Computed values

Within r²SCANh, Ga4PN3 (P-43m, #215) (at 15 gigapascals) is found to have a calculated electronic band gap of 0.73 eV.
ZrS (P4/nmm, #129) (biaxial ε∥ = +1%, (100) plane) was studied in LDA, where its N(E) within ~0.2 eV of EF equals 0.581 states/eV per atom, its mean Fermi velocity ⟨vF⟩ equals 5.749 10⁵ m/s, its strain energy Es equals 2.339 meV atom⁻¹ and its average in-plane normal stress (+ tensile, − compressive) equals 1.870 GPa.
As measured, SnCs2Br6 (Fm-3m) has a bulk modulus of 11 GPa (powder, synchrotron X-ray diffraction to 20 GPa). cubic SnCs2Br6 was studied in PBE, where its B0 equals 8 GPa.
ZrHfPb2O6 (P4mm, #99) was studied in PBEsol, where its a-axis lattice constant equals 4.110 Å, its unit-cell parameter c equals 16.88 Å, its mass density equals 9.086 g/cm3, its avg. NN distance rNN equals 2.133 Å, its shortest center-to-vertex distance in the Pb coordination polyhedron equals 2.548 Å and its distance from Pb to its farthest first-shell neighbor equals 2.553 Å.
In4GaScN6 (Cm) (on the lattice of In4GaAlN6) was studied in mBJ+SOC, where its calculated min. direct gap equals 2.161 eV.
Within PBE, Ni2AuPtSi2 (P3m1, #156) is found to have a N(E) within ~0.2 eV of EF of 0.374 states/eV per atom.
Within PET-MAD-S 1.6 (machine-learned potential), LuRbF4 (R-3m, #166) is found to have a Voigt–Reuss–Hill shear modulus of 27.55 GPa, a Young's modulus E in the Hill approximation of 71.55 GPa, a second-order elastic constant C11 of 100.2 GPa, a second-order elastic constant C12 of 54.06 GPa, a second-order elastic constant C13 of 34.38 GPa and a second-order elastic constant C33 of 90.98 GPa.
bcc Au was studied in PBE, where its N(E) within ~0.2 eV of EF equals 0.290 states/eV per atom, its second-order elastic constant C11 equals 131.9 GPa, its second-order elastic constant C12 equals 141.3 GPa and its second-order elastic constant C44 equals 55.54 GPa.
ScNbO4 (P-4m2) was studied in PBEsol, where its average volume per atom equals 10.4 Å³ per atom.
PbVCs2I6 (Fm-3m, #225) was studied in PBE, where its highest spin magnetic moment among all atomic sites equals 2.561 μB.
Within PET-MAD-S 1.6 (machine-learned potential), Cd3ZnSe4 (P3m1) (+1.5% uniaxial strain along [11-20]) is found to have a strain energy Es of 0.864 meV atom⁻¹ and a σ (uniaxial, tension positive) of 0.709 GPa.
Within PBEsol, Zr2PbBaO6 (Amm2, #38) (biaxial ε∥ = -2.4%, (001) plane) is found to have an average volume per atom of 14.2 Å³ per atom.
Pb6SiO8 (P63mc) was studied in PBE (remark: doubtful), where its directional harmonic mean hole mass ⟨1/mh*⟩⁻¹ equals 2.340 m_e.
PdLiKBr4 (Pmmm, #47) was studied in PBE, where its me* equals 0.71 m_e.
In experiments on SnO2 (P42/mnm), the volume is 11.91 Å³/atom (diffraction). Within r2SCAN, SnO2 (P6222, #180) is found to have an average volume per atom of 22.7 Å³ per atom.
Within PBE, K2BrCl (P4/mmm, #123) is found to have a calculated min. direct gap of 4.526 eV.
Within PBEsol, VNiP (F-43m) (+1.2% shear strain between [001] and [110]) is found to have an avg. NN distance rNN of 2.322 Å, a shortest center-to-vertex distance in the Ni coordination polyhedron of 2.320 Å and a distance from Ni to its farthest first-shell neighbor of 2.339 Å.
Within HSEsol, NbVS4 (P-6m2, #187) is found to have a highest spin magnetic moment among all atomic sites of 1.112 μB.
Within GFN1-xTB (tight binding), HfTiV2N4 (P2/m) (+1% biaxial strain in the (001) plane) (remark: doubtful: it relaxed to a cell whose proportions differ from the given one's by over 8%) is found to have an average volume per atom of 8.7 Å³ per atom.
As measured, CoTiLa2O6 (P21/c) has an ordered moment of 2.88 μB (for Co, 1.5 K, neutron powder diffraction). Within LDA, CoTiLa2O6 (Fm-3m, #225) is found to have a N(E) within ~0.2 eV of EF of 0.226 states/eV per atom, a spin polarisation in the vicinity of the Fermi level of 96.64 % and a highest spin magnetic moment among all atomic sites of 0.867 μB.
TiHf2Pb3O9 (P4/mmm, #123) (at 8 gigapascals) was studied in PBE, where its ΔV/V0 equals -4.267 %.
Ga3NSb2 (Immm) was studied in rev-vdW-DF2, where its N(E) within ~0.2 eV of EF equals 0.291 states/eV per atom.
When GaP0.75As0.25 (alloy, F-43m) is measured, the band gap is 2.12 eV (300 K, indirect, single-crystal epitaxial film, optical measurement). Ga4AsP3 (P-43m) was studied in HSE06@PBE, where its calculated electronic band gap equals 1.90 eV.
Within PBEsol, PdPt3SiGe3 (Pm) (-1.6% biaxial strain in the (010) plane) is found to have a distance from Pd to its farthest first-shell neighbor of 2.982 Å and a lattice strain Δd/d0 of the (010) planes of 2.035 %.